We ran WC on Na4Fe3ZnAs4 [Pmm2] (+1% uniaxial strain along [100]) and found that its net spin moment is 0.65 μB/atom.
We ran PBEsol on ordered Zr0.75Hf0.25O2 [Amm2, No. 38] and found that its volume per atom is 11.0 Å^3/atom.
When BC3CoSc3 [Cm, No. 8] is calculated with SevenNet-0 (machine-learned potential), the E_form is -0.56 eV/atom.
We ran MACE-MPA-0 (machine-learned potential) on scandium monoantimonide (ScSb) [Fm-3m, No. 225] (lattice parameters set to ScSe values) and found that its G_Hill is 58.51 GPa, its VRH-averaged elastic modulus E is 155.6 GPa, its elastic stiffness constant C11 is 380.4 GPa, its elastic stiffness constant C12 is 38.80 GPa, its elastic stiffness constant C44 is 22.87 GPa and its ν_VRH is 0.330.
Measurements on unstrained BiTe (P-3m1) find a volume of 33.89 Å³/atom (diffraction). When tsumoite (bismuth monotelluride) (biaxially strained by -2% in the (0001) plane) is calculated with PBE+D3(BJ), the volume per atom is 32.9 Å^3/atom.
When SiC (R3m) is measured, the formation enthalpy is -65.6 kJ/mol, or -0.34 eV/atom (15R, 298 K). We ran BLYP on 15R-carborundum (remark: doubtful: it includes the strain energy of another functional's geometry) and found that its E_form is -0.26 eV/atom.
In the lab, unstrained SrTiO3 (Pm-3m) shows a volume of 11.91 Å³/atom (diffraction). We ran PBEsol on SrTiO3 [Imma] (-1% uniaxial strain along [100]) and found that its volume per atom is 11.8 Å^3/atom.
When ordered In0.5Ga1.5O3 [Cm, No. 8] is calculated with MACE-MPA-0+D3(BJ) (machine-learned potential), the E_form is -2.00 eV/atom.
When ordered Sb2Se1.5Te1.5 [Pmn21, No. 31] (biaxially strained by -0.5% in the (010) plane) is calculated with PBE+D3(BJ), the first-shell Sb bond distance (max.) is 3.559 angstrom and the strain along the (010) plane normal is 0.501 %.
We ran optB88-vdW on Ta3CN2 [C2/m] (+1% uniaxial strain along [100], other dimensions held) and found that its D(E) averaged from about 0.4 eV below to about 0.4 eV above E_F is 0.363 states/eV per atom.
We ran PBEsol+D3 on spinel CdAl2S4 [Fd-3m] and found that its E_form is -1.12 eV/atom.
We ran LDA on N5V3Zr2 [R-3m, No. 166] (-0.75% [0001] uniaxial strain) and found that its net spin moment is 0.00 μB/atom.
When Bi2GaTl [P4/mmm, No. 123] (at 6 GPa) is calculated with revPBE (remark: doubtful), the D(E) averaged from about 0.2 eV below to about 0.2 eV above E_F is 0.414 states/eV per atom.
We ran PBE on ordered Sn0.5Si0.5O2 [I-4, No. 82] and found that its density is 3.150 g/cm^3, its ⟨d_NN⟩ is 1.694 angstrom, its lattice parameter a is 5.324 angstrom, its c-axis lattice parameter is 7.840 angstrom and its average distance from the Sn site to its 4 nearest neighbors is 1.957 angstrom.
Experiment gives SiO2 (P41212) a highest zone-centre phonon of 1196 cm⁻¹ (powder, infrared spectroscopy). When α-cristobalite silicon(IV) oxide is calculated with PBE+D3(BJ)-ATM (remark: without LO-TO splitting), the top zone-centre optical mode is 1146 cm-1.
We ran PBEsol on Fe4Ni [Fmmm, No. 69] (biaxially strained by -2% in the (001) plane) and found that its volume per atom is 10.6 Å^3/atom.
As measured, GaN (P63mc) has a band gap of 3.39 eV (bulk). We ran HSE06@PBE on wurtzite GaN [P63mc] and found that its computed min. direct gap is 3.148 eV.
We ran PW91 on AgCu2Au [P3m1] (+1.2% biaxial strain in the (10-10) plane) and found that its D(E) averaged from about 0.2 eV below to about 0.2 eV above E_F is 0.292 states/eV per atom and its average v_F is 11.24 10⁵ m/s.
We ran PBE on ordered RbO3Br0.5Cl0.5 [Cm, No. 8] (lattice parameters set to Cs2O6BrCl values) and found that its electron band mass is 1.05 m₀.
We ran HSE06@PBE on Cd5F5LiO3 [R3m, No. 160] and found that its computed min. direct gap is 2.299 eV.
When nickel monosilicide (NiSi) [P63/mmc, No. 194] is calculated with PET-OMat-S (machine-learned potential), the ΔE relative to Pnma is 438.2 meV per atom.
We ran LDA on AsIn3P2 [Cm, No. 8] (ordered, space group Cm, 50% unlike pairs) (remark: doubtful: it includes the strain energy of another functional's geometry) and found that its E_form is -0.20 eV/atom.
When ordered BiTeCl0.5I0.5 [P3m1, No. 156] is calculated with PBE+D3(BJ), the E_form is -0.56 eV/atom.
When Ag2SeP [R-3m] (at 2.5 GPa) is calculated with PBE, the D(E) averaged from about 0.2 eV below to about 0.2 eV above E_F is 0.491 states/eV per atom and the average v_F is 6.836 10⁵ m/s.
When ordered CdS0.5Te0.5 [P-4m2, No. 115] (biaxially strained by +0.5% in the (110) plane) is calculated with LDA (remark: without LO-TO splitting), the top zone-centre optical mode is 269 cm-1.
When Ta3Si3CGe5 [P3m1] is calculated with LDA, the D(E) averaged from about 0.4 eV below to about 0.4 eV above E_F is 0.676 states/eV per atom.
When CoAl4 [R-3m] is calculated with PBE, the bulk resistivity × MFP, directional mean is 8.410 10⁻¹⁶ Ω m², the in-plane ρ_0 × λ (⊥ c) is 9.134 10⁻¹⁶ Ω m² and the ρ × λ parallel to the c axis is 7.260 10⁻¹⁶ Ω m².
We ran vdW-DF on ordered Ga0.5Al0.5Sb [P3m1, No. 156] (biaxially strained by +2% in the (11-20) plane) and found that its computed band-gap energy is 0.00 eV.
We ran r2SCAN on ordered CuIn0.5Ga0.5O2 [P-3m1, No. 164] and found that its volume per atom is 12.3 Å^3/atom.
We ran PBE on CrMo4NiP6 [C2/m, No. 12] and found that its computed band gap on the k-point mesh, which may exceed the true gap (0 if below 0.1 eV) is 0.00 eV.
We ran PBE+D3(BJ) on ordered W0.25Mo0.75Se0.75S0.75Te0.5 [Pm, No. 6] (biaxially strained by +1.5% in the (001) plane) and found that its electron band mass is 0.64 m₀.
Experimentally, YPtSb (F-43m) has a band gap of 0.16 eV (high-temperature resistivity). We ran optB88-vdW on half-Heusler yttrium platinum antimonide and found that its computed band-gap energy is 0.00 eV.